Computed values

Co₃Ag₃Sn₂ (Pmm2, orthorhombic) by PET-OMat-S (machine-learned potential) -> volume 16 Å³/atom
ordered In₀.₅Al₀.₅N (Cm, monoclinic), ε_[100] = -1.5%, uniaxial by DFT-LDA -> volume 12 Å³/atom
Hf3GeO8 (P-4m2) by DFT (PBE) -> volume 11 Å³/atom
Al₂NP (R3m, rhombohedral), ε_[11̄00] = +0.8%, uniaxial by DFT (r2SCAN) -> volume 15 Å³/atom
TiMoN (I4̄m2, tetragonal), biaxial ε∥ = +0.8%, (001) plane by PET-OMat-S (machine-learned potential) -> volume 12 Å³/atom
Zr₂NTe (Pmm2, orthorhombic) by PET-OMAD-S (machine-learned potential) -> volume 18 Å³/atom
thallium lead triiodide (Pm3̄m, cubic), at p = 2 GPa by rVV10 -> volume 46 Å³/atom; vs measured: TlPbI3 (Cmcm) at ambient pressure: volume = 40.81 Å³/atom (diffraction)
Fe2Co3Ni3 (P-4m2), +0.5% biaxial strain in the (001) plane by DFT-LDA -> volume 10 Å³/atom
CaCu5-type LaCo₅, at p = 12 GPa by DFT (r2SCAN) -> volume 13 Å³/atom; vs measured: LaCo5 (P6/mmm) at ambient pressure: volume = 14.96 Å³/atom (diffraction)
Bi₂Se (P3̄m1, trigonal), biaxial ε∥ = +1%, (0001) plane by rVV10 -> volume 33 Å³/atom
SrCa₃Hg₂Sn₂ (P4̄m2, tetragonal), ε_[001] = +1.5%, uniaxial by DFT (PBE) -> volume 30 Å³/atom
In2GaPAs2 (P3m1) by DFT (PBEsol) -> volume 25 Å³/atom
MnCd₃ (P4/mmm, tetragonal) by PET-OMat-S (machine-learned potential) (remark: doubtful: it relaxed to a cell whose proportions differ from the given one's by over 8%) -> volume 18 Å³/atom
TiV₃O₈ (Imm2, orthorhombic) by PET-OMat-S (machine-learned potential) -> volume 10 Å³/atom
MgCd₂Zn₂S₅ (C2/m, monoclinic) by MACE-MPA-0 (machine-learned potential) -> volume 19 Å³/atom
Li₂Co₃VO₈ (R3̄m, rhombohedral) by DFT (PBEsol) -> volume 9 Å³/atom